Calculated properties

Crystal  Symmetry  System  Theory  Remark  Result  measured
Mn2NiGe  P4/mmm  neutral Mn-on-Ni antisite, 32-atom cell  r2SCAN+rVV10  -  electronic DOS in a window of about ±0.4 eV centered on the Fermi energy 0.689 states/eV per atom; spin polarization near the Fermi level -21.67 %; net spin magnetic moment per cell 62.62 μ_B; maximum atom-resolved spin moment 3.661 μ_B  -
Hf2IrAl3  R-3m  neutral Hf vacancy, 24-atom cell  LDA  -  electronic DOS in a window of about ±0.4 eV centered on the Fermi energy 0.651 states/eV per atom  -
Cu₂HgSiSe₂Te₂  Fmm2  -  r2SCAN  -  lattice parameter a 8.436 Å; unit-cell parameter b 8.491 Å; lattice parameter c 11.29 Å  -
TaW₂Mo₈ (110)  C2/m  4.1 Å thick layer  r2SCAN  -  average nearest-neighbor distance ⟨dNN⟩ 2.453 Å; extent of the slab's atomic coordinates along the surface normal 3.149 Å; shortest interatomic distance 2.375 Å  -
La₇Pt₂Te₂  Imm2  lanthanum-site zirconium (3-fold site), on 1 of 21 sublattice sites  vdW-DF3-opt2  -  electronic DOS in a window of about ±0.4 eV centered on the Fermi energy 1.088 states/eV per atom  -
Sr₃MnN₃  P6₃/m  nitrogen-site boron, on 1 of 12 sublattice sites  HSEsol  -  net spin magnetic moment per cell 6 μ_B; maximum atom-resolved spin moment 1.866 μ_B  -
CrAl₄ (101)  I4/m  12.1 Å thick layer  HSE06  -  electronic DOS in a window of about ±0.2 eV centered on the Fermi energy 0.368 states/eV per atom; spin polarization near the Fermi level -22.60 %; maximum atom-resolved spin moment 3.458 μ_B  -
VMo₄  R3̄m  -  HSE06  doubtful: it includes the strain energy of another functional's geometry  E_f -0.10 eV per atom  -
ordered Sr₀.₅Ca₀.₅MgCoGa₂  P4/mmm  -  r2SCAN+rVV10  -  net magnetization 0.22 μ_B/atom  -
GdPdIn (101̄0)  P6̄2m  6.6 Å thick layer  PBEsol  -  γ_surf 1.39 J/m^2  -
Ta2VO6  C2/m  -  r2SCAN  -  average volume per atom 12.5 A^3/atom  Ta2VO6 (P42/mnm): volume 11.05 Å³/atom (diffraction)
Ag₂MnGeS₄  I4̄  sulfur-site phosphorus, on 1 of 16 sublattice sites  r2SCAN  -  calculated widest band gap in the vicinity of the Fermi level 0.902 eV; calculated E_LUMO − E_HOMO 0.074 eV  -
Ir₃Rh (111)  Pm3̄m  8.8 Å thick layer  LDA  doubtful  electronic DOS in a window of about ±0.2 eV centered on the Fermi energy 1.162 states/eV per atom  -
BeAs2  P21/c  neutral As vacancy (site 3 of 4), 48-atom cell  evGW0@r2SCAN  -  calculated widest band gap in the vicinity of the Fermi level 0.530 eV; calculated E_LUMO − E_HOMO 0.530 eV  -
LiMnO₂ (lithium manganese(III) oxide)  Fddd  neutral oxygen monovacancy, periodic cell with 32 atoms  r2SCAN  -  net spin magnetic moment per cell 0.000 μ_B; maximum atom-resolved spin moment 3.804 μ_B  -
Pd₉ZnBi₂  P4/mmm  -  r2SCAN  -  lattice parameter a 4.040 Å; lattice parameter c 11.98 Å  -
Ti₆Co₅Ir  Immm  -  PBEsol  -  average volume per atom 13.1 A^3/atom  -
Rh₂Zn (001)  I4/mmm  5.5 Å thick layer  r2SCAN  -  electron work function 5.06 eV  -
Pd₃In (0001)  P6₃/mmc  20.4 Å thick layer  HISS  -  electron work function 4.84 eV  -
MgAlNO  Pca2₁  -  SevenNet-0 (machine-learned potential)  -  G_Hill 71.19 GPa; E_VRH 184.7 GPa; Poisson's ratio (Voigt–Reuss–Hill average) 0.297  -
Ta₂O₅ (tantalum pentoxide)  Cmmm  tantalum-site erbium, on 1 of 12 sublattice sites  PET-OMat-S (machine-learned potential)  -  substitution energy 2.49 eV  -
AuSb₂S₂  P2₁/m  -  HSE06  -  electronic DOS in a window of about ±0.2 eV centered on the Fermi energy 0.146 states/eV per atom  -
Sr₂CaO₃  P3̄m1  strontium-site rubidium, on 1 of 8 sublattice sites  HSE06  doubtful: it includes the strain energy of another functional's geometry  substitution energy 5.79 eV  -
ordered Cd₀.₄Zn₀.₆S  C2  -  HSE06  -  calculated energy gap 2.69 eV  -